DFT results

Task: estimate the rev-vdW-DF2 result for PbZnSe$_2$ (R3m).
Answer: effective mass of electrons 0.43 m_e

Task: estimate the SevenNet-l3i5 (machine-learned potential) result for Hf$_3$V$_3$Al$_6$C$_{10}$ (P$\bar{3}$m1) (remark: without LO-TO splitting).
Answer: top zone-centre optical mode 854 cm-1

Task: estimate the PBE+D3(BJ) result for ZrTiN$_2$Cl$_2$ (Pmm2) (remark: doubtful).
Answer: static k value 55.4

Task: estimate the PBE+D3(BJ) result for vacancy-ordered double perovskite Cs2PbCl6 (Fm-3m) (+2.25% uniaxial strain along [111]).
Answer: effective mass of electrons 0.65 m_e

Task: estimate the GGA-PBEsol result for Sc$_2$PbS$_4$ (Pnma) (under biaxial strain of -1.2% in the (001) plane).
Answer: longest S–neighbour distance in the first coordination sphere 2.600 angstrom and strain component in the direction normal to (001) 1.008 %

When Al2SiO5 (P-1) is measured, the volume is 9.13 Å³/atom (diffraction).
Q: What does SevenNet-l3i5 (machine-learned potential) give for Al2SiO5 (Cmcm)?
A: The volume is 9.5 Å³/atom.

Q: What does r²SCAN give for LuScTi$_2$O$_7$ (C2)?
A: The volume is 13.7 Å³/atom.

Q: What does LDA give for AuCuNiSn (Pmn2$_1$) (-0.5% uniaxial strain parallel to [001])?
A: The computed energy band gap is 0.00 eV.

Task: estimate the PET-OMat-S (machine-learned potential) result for ordered W$_{0.5}$Mo$_{0.5}$ (Ama2).
Answer: volume 16.2 Å³/atom

Task: estimate the r²SCAN result for TiSi3O8 (P-3m1) (P3m1 order with 20% unlike pairs).
Answer: computed energy band gap 3.63 eV

Task: estimate the GGA-PBEsol result for BaCaSn$_2$O$_6$ (Pmm2) (remark: doubtful).
Answer: harmonic average of the effective mass of holes over crystal directions 1.341 m_e

Q: What does PET-OMat-S (machine-learned potential) give for Ta$_2$NbMo$_2$C$_5$ (I4/mmm)?
A: The Hill shear modulus is 168.2 GPa, the Hill-averaged Young's modulus is 426.4 GPa, the C$_{11}$ is 537.4 GPa, the C$_{12}$ is 240.8 GPa, the C$_{13}$ is 151.4 GPa and the C$_{33}$ is 589.5 GPa.

Task: estimate the r²SCAN result for ordered Sn$_{0.5}$Ge$_{0.5}$ (R$\bar{3}$m) (under biaxial strain of +3% in the (0001) plane).
Answer: strain component in the direction normal to (0001) -1.530 %

Task: estimate the r²SCAN result for orthorhombic GdScO$_3$ (+1.6% uniaxial strain parallel to [010]).
Answer: effective mass of electrons 2.26 m_e

Q: What does HSE give for ZnHgH3F (Amm2)?
A: The computed minimum vertical band gap is 2.748 eV.

Task: estimate the PET-OMAD-S (machine-learned potential) result for Al$_2$CS (P3m1).
Answer: E$_{form}$ -0.45 eV/atom